## T′-CuNd2O4 [I4/mmm]
DFT (LDA) results
remark: without LO-TO splitting
highest-frequency Γ mode without LO–TO splitting: 530 cm^-1
experiment: highest zone-centre phonon = 510 cm⁻¹ (single crystal, 300 K, infrared reflectance)

## rhombohedral Bi [R-3m]
HSEsol results
elastic stiffness coefficient c33: 41.5 GPa
elastic stiffness coefficient c44: 20.1 GPa
elastic stiffness coefficient c66: 30.0 GPa
experiment: C33 = 37.9 GPa (290 K, ultrasonic pulse echo overlap), C44 = 10.8 GPa (trigonal, single crystal, 293 K), C66 = 19.41 GPa (290 K, ultrasonic pulse echo)

## K2Cd(CN)4 [Fd-3m]
DFT-PBEsol results
a: 12.814 angstrom
experiment: a = 12.866 Å (cubic)

## AuCu3-type Pd3Lu
PBE+D3 results
volume per atom: 16 A^3/atom
experiment: volume = 16.35 Å³/atom (diffraction)